compound, symmetry, case, theory, remark, highest-frequency Γ mode without LO–TO splitting [cm^-1], measured
SrMn2Sb2, #164, -, HSE06, not the ground state; doubtful: it relaxed to a cell whose proportions differ from the given one's by over 8%; without LO-TO splitting, 177, -
KRbSe, #216, -, PBEsol, without LO-TO splitting, 111, -
Pb4SnTe5, #166, (0001)-plane biaxial strain: -2%, PBEsol, without LO-TO splitting, 133, -
mercuric telluride (HgTe), #216, -, r2SCAN, without LO-TO splitting, 100, "HgTe (zinc blende, F-43m): highest zone-centre phonon = 116 cm⁻¹ (film, 1.5 K, resonant Raman scattering)"
CsLiZnF6, P312, -, HSE06, without LO-TO splitting, 470, -
ScAgCuZn, #216, -, HSE06, without LO-TO splitting, 233, -
FePS, #14, -, r2SCAN, without LO-TO splitting, 482, -
HfZrVN2, #160, -, PBEsol, without LO-TO splitting, 547, -
CdSbI, #11, -, optB88-vdW, without LO-TO splitting, 179, -
ScSbO3, #160, -, PBEsol, without LO-TO splitting, 657, -
Cs3HF2, #164, -, PET-MAD-S 1.6 (machine-learned potential), without LO-TO splitting, 687, -
VRe2, #139, -, PET-OMat-S (machine-learned potential), without LO-TO splitting, 268, -